{"formula": "InGaSe₃", "sg": "#161", "case": "constrained to the InGaS₃ lattice", "xc": "PBE", "remark": "doubtful", "mean density of states in a window of roughly ±0.2 eV centred on EF [states/eV per atom]": 0.011}
{"formula": "B2 YZn", "case": "pressure: 2 GPa", "xc": "PBE", "mean density of states in a window of roughly ±0.2 eV centred on EF [states/eV per atom]": 1.132, "⟨vF⟩ [10⁵ m/s]": 2.976, "intraband plasma frequency ωp (isotropic average) [eV]": 4.162, "ρ0λ averaged over transport directions [10⁻¹⁶ Ω m²]": 10.34}
{"formula": "LiGaO₂", "sg": "#123", "case": "+0.8% [001] uniaxial strain", "experiment": "unstrained LiGaO2 (orthorhombic, Pna21): band gap 5.6 eV", "xc": "GW (G0W0@PBEsol)", "theoretical E_gap [eV]": 3.4}
{"formula": "LaAlO₃", "sg": "#140", "xc": "PET-OMat-S (machine-learned potential)", "total energy with respect to the Imma structure [meV per atom]": 0.63}
{"formula": "Al3PAs2", "sg": "Imm2", "case": "on the lattice of Ga3PAs2", "xc": "TPSS", "remark": "doubtful", "electron effective mass m* [m_e]": 0.31}
{"formula": "MoP", "sg": "#187", "case": "-1% [11-20] uniaxial strain", "experiment": "unstrained MoP (P-6m2): density 7.34 g/cm³; unstrained MoP (WC type, hexagonal, P-6m2): a = 3.23, c = 3.207 Å", "xc": "PBEsol", "unit-cell edge length c [Å]": 3.178, "ρ_calc [g cm⁻³]": 7.496, "⟨dNN⟩ [Å]": 2.433, "smallest first-neighbour distance of phosphorus [Å]": 2.433, "first-shell P bond distance (max.) [Å]": 2.439, "average transverse strain [%]": 0.251}
{"formula": "Co4GeSi3", "sg": "P21", "case": "at 5 GPa", "xc": "r²SCAN", "cell volume per atom [Å^3/atom]": 11}
{"formula": "Zn₂SnGeO₆", "sg": "#146", "case": "under biaxial strain of +2.25% in the (0001) plane, other dimensions fixed", "xc": "r²SCAN", "electron effective mass m* [m_e]": 0.22}
{"formula": "MgSiO₃ ilmenite", "case": "under biaxial strain of -3% in the (0001) plane", "experiment": "unstrained MgSiO3 (R-3): volume 8.75 Å³/atom (diffraction)", "xc": "PBE", "cell volume per atom [Å^3/atom]": 9}
{"formula": "CoAs₃O₉", "sg": "#9", "xc": "PBE+U", "largest local magnetic moment (spin contribution) [Bohr magnetons]": 3.120}
{"formula": "GaAl₂NP₂", "sg": "#119", "xc": "PET-OMAD-S (machine-learned potential)", "bulk modulus K [GPa]": 108}
{"formula": "HfGeSi2O8", "sg": "I-4m2", "xc": "PBE", "cell parameter a [Å]": 6.445, "unit-cell edge length c [Å]": 6.032, "ρ_calc [g cm⁻³]": 5.769, "⟨dNN⟩ [Å]": 1.710, "smallest first-neighbour distance of oxygen [Å]": 1.629, "first-shell O bond distance (max.) [Å]": 1.656}